{"compound": "Ti3Bi", "space_group": "No. 194", "method": "SCAN", "density of states within about 0.2 eV of the Fermi level [states/eV per atom]": 1.401}
{"compound": "HgZnTe2", "space_group": "No. 115", "system": "(110)-plane biaxial strain: +1.5%", "method": "PET-OMat-S (machine-learned potential)", "energy relative to the unstrained cell [meV/atom]": 2.083, "mean in-plane stress, positive in tension [GPa]": 0.659}
{"compound": "Bi2S2Te", "space_group": "No. 109", "method": "WC", "hole mass (harmonic mean over directions) [m_e]": 1.501}
{"compound": "Sr3Ge2As4", "space_group": "No. 14", "system": "(001)-plane biaxial strain: +1%", "method": "PET-MAD-S 1.6 (machine-learned potential)", "energy relative to the unstrained cell [meV/atom]": 1.213, "mean in-plane stress, positive in tension [GPa]": 0.704}
{"compound": "GeSi3O8", "space_group": "No. 12", "method": "hybrid DFT (HSE06)", "calculated band gap [eV]": 6.10}
{"compound": "CsAlSe2", "space_group": "No. 227", "method": "MACE-MPA-0 (machine-learned potential)", "bulk modulus [GPa]": 28}
{"compound": "NbSi6C7", "space_group": "No. 160", "method": "DFT-PBE", "volume [Å³ per atom]": 11.0}
{"compound": "Sc2GaAl2Sb5", "space_group": "No. 9", "method": "DFT-PBEsol", "hole mass (harmonic mean over directions) [m_e]": 0.382, "energy relative to the Imm2 order [meV/atom]": 2.850}
{"compound": "wurtzite GaP", "system": "(0001)-plane biaxial strain: +3%", "method": "DFT-PBE", "strain normal to the (0001) plane [%]": -0.946}
{"compound": "Sb2RuFeO6", "space_group": "No. 146", "method": "DFT (r2SCAN)", "volume [Å³ per atom]": 13.0}
{"compound": "InGaAl2Sb4", "space_group": "No. 38", "method": "DFT-PBEsol", "remark": "doubtful: the gap is so narrow that the bands may be crossed or inverted", "calculated smallest direct gap [eV]": 0.122}
{"compound": "ZrPtP2Cl2", "space_group": "No. 6", "method": "PBE+D3(BJ)", "remark": "without LO-TO splitting", "top optical phonon [cm⁻¹]": 350}
{"compound": "MnO", "space_group": "No. 119", "system": "keeping the CoO lattice", "method": "DFT-PBE", "calculated band gap [eV]": 0.00, "measured": "unstrained MnO (Fm-3m): band gap 3.6 eV (298 K)"}
{"compound": "LiCaGa2", "space_group": "No. 216", "system": "keeping the LiCaPb2 lattice", "method": "DFT-PBEsol", "mean distance to the nearest neighbour [Å]": 3.296, "mean distance from the Ga site to its 8 nearest neighbours [Å]": 3.296}
{"compound": "Al5P2As3", "space_group": "R3m", "method": "DFT-PBEsol", "mean electron mass [electron masses]": 0.32}
{"compound": "NaSH", "space_group": "No. 129", "method": "PET-OMAD-S+D3(BJ) (machine-learned potential)", "energy of formation [eV per atom]": -0.76, "measured": "NaSH (R-3m): formation enthalpy -237.23 kJ/mol (298 K)"}
{"compound": "PbAl2HfO6", "space_group": "No. 123", "method": "DFT (r2SCAN)", "calculated band gap [eV]": 2.56}
{"compound": "MgZnO2", "space_group": "No. 166", "system": "+3% strain along the [11-20] axis, no transverse cell relaxation", "method": "PBE0", "calculated smallest direct gap [eV]": 4.605, "measured": "MgZnO2 (alloy, P63mc): band gap 4.5 eV (film)"}
{"compound": "ScIn3N4", "space_group": "No. 215", "method": "DFT-PBEsol", "density [g/cm³]": 6.093, "mean distance to the nearest neighbour [Å]": 2.119, "lattice constant a [Å]": 4.951, "mean distance from the In site to its 4 nearest neighbours [Å]": 2.162}
{"compound": "Al2Ga4P3As3", "space_group": "No. 1", "system": "-1% uniaxial strain parallel to [010]", "method": "DFT (r2SCAN)", "lattice constant a [Å]": 6.814, "lattice constant b [Å]": 6.748, "lattice constant c [Å]": 6.831, "density [g/cm³]": 4.200, "mean distance to the nearest neighbour [Å]": 2.383, "shortest distance from As to its first shell of neighbours [Å]": 2.418}
{"compound": "BaSrZrSnO6", "space_group": "No. 216", "method": "HSE06@PBE", "calculated band gap [eV]": 6.07}
{"compound": "TiHf", "space_group": "No. 25", "method": "DFT (r2SCAN)", "remark": "doubtful: it includes the strain energy of another functional's geometry", "energy of formation [eV per atom]": 0.01}
{"compound": "In3Ga5N4As4", "space_group": "No. 156", "system": "-0.75% uniaxial strain parallel to [1-100]", "method": "PET-MAD-S 1.6 (machine-learned potential)", "volume [Å³ per atom]": 18.3}
{"compound": "Al6N5P", "space_group": "No. 187", "method": "PBE+D3(BJ)", "energy of formation [eV per atom]": -0.28}
{"compound": "InGa2N3", "space_group": "No. 36", "method": "PET-OMAD-S (machine-learned potential)", "volume [Å³ per atom]": 12.6}
{"compound": "Pb2FeNbO6", "space_group": "P4/mmm", "method": "DFT-PBE", "volume [Å³ per atom]": 13.0}
{"compound": "S", "space_group": "No. 152", "method": "DFT (LDA)", "bulk modulus [GPa]": 23, "measured": "S (orthorhombic, Fddd): bulk modulus 7.7 GPa"}
{"compound": "In3AlP2As2", "space_group": "No. 160", "method": "DFT-PBE", "elastic constant C33 [GPa]": 113.9, "elastic constant C44 [GPa]": 27.12, "Poisson's ratio (Hill average)": 0.273, "Vickers hardness (empirical estimate) [GPa]": 4.689, "longitudinal speed of sound in a polycrystal [km/s]": 4.656, "transverse speed of sound in a polycrystal [km/s]": 2.603}
{"compound": "Ag5InSnSb", "space_group": "Pmm2", "system": "-3% biaxial strain in the (001) plane", "method": "DFT-PBEsol", "strain normal to the (001) plane [%]": 6.469}
{"compound": "TaV2MoCN3", "space_group": "No. 156", "system": "(0001)-plane biaxial strain: -2.4%", "method": "DFT (r2SCAN)", "volume [Å³ per atom]": 9.3}
{"compound": "NbCo2Pt", "space_group": "P4/mmm", "method": "r2SCAN+rVV10", "density of states within about 0.2 eV of the Fermi level [states/eV per atom]": 0.331, "mean Fermi velocity [10⁵ m/s]": 3.663, "spin polarisation near the Fermi level [%]": -43.06, "largest spin moment on one atom [μB]": 0.801}
{"compound": "BiVBr6", "system": "isolated sheet, ε = +3% along the shortest lattice translation, zero transverse strain", "method": "WC", "ionization potential [eV]": 5.83}